DFT results

formula & symmetry & system & functional & remark & result & experiment \\
\hline
Si2GeN4 & P21/m & +1.2% shear strain between [100] and [010] & GFN1-xTB (tight binding) & - & mean electron effective mass 0.96 electron masses & - \\
SnHfPb2O6 & Fm-3m, cubic & - & PBEsol & - & formation energy -2.00 eV per atom & - \\
B2 TiPd & Pm-3m & - & PET-MAD-S 1.6 (machine-learned potential) & - & volume 15.7 Å³ per atom & volume 16.08 Å³/atom (diffraction) \\
ordered Hf0.25Zr0.25Ti0.5O2 & Pmm2, orthorhombic & uniaxially strained by +3.6% along [001], zero transverse strain & MACE-MPA-0+D3(BJ) (machine-learned potential) & - & lowest optical phonon at the zone centre (negative if imaginary) -157.3 cm⁻¹ & - \\
Ni2GeSi & P21/m & +1.6% biaxial strain in the (100) plane & PBEsol & doubtful & energy relative to the unstrained cell 4.436 meV/atom & - \\
VTiO4 & P21/c, monoclinic & uniaxial strain ε = -0.8% along [100] & LDA & - & net magnetic moment 0.16 μB per atom & - \\
ordered Mn3In0.5Ga0.5C & P4/mmm, tetragonal & under biaxial strain of +3% in the (001) plane & PBE & - & calculated band gap 0.00 eV & - \\
NbGaC2 & P63mc, hexagonal & under biaxial strain of -1.5% in the (11-20) plane & PBEsol & without LO-TO splitting & highest zone-center phonon frequency 775 cm⁻¹ & - \\
4H-ZnS & P63mc & -2.25% biaxial strain in the (0001) plane, other dimensions held & Stillinger-Weber (force field) & - & lowest optical phonon at the zone centre (negative if imaginary) 66.87 cm⁻¹ & - \\
ordered Ge0.75Si0.25O2 & C2, monoclinic & +1.6% (010) biaxial strain, out-of-plane dimension fixed & HSE06@PBE & - & calculated band gap 5.47 eV & - \\
Al2TiO5 (aluminium titanate) & Cmc21, orthorhombic & uniaxially strained by +3% along [010], zero transverse strain & PBEsol & - & mean distance to the nearest neighbour 1.876 Å; shortest distance from Ti to its first shell of neighbours 1.845 Å; longest distance from Ti to its first shell of neighbours 2.183 Å & - \\
ordered SnSe0.5Te0.5 & Cm, monoclinic & uniaxial strain ε = -0.75% along [001] & PBEsol & - & energy relative to the unstrained cell 0.316 meV/atom; uniaxial stress, positive in tension -0.414 GPa & - \\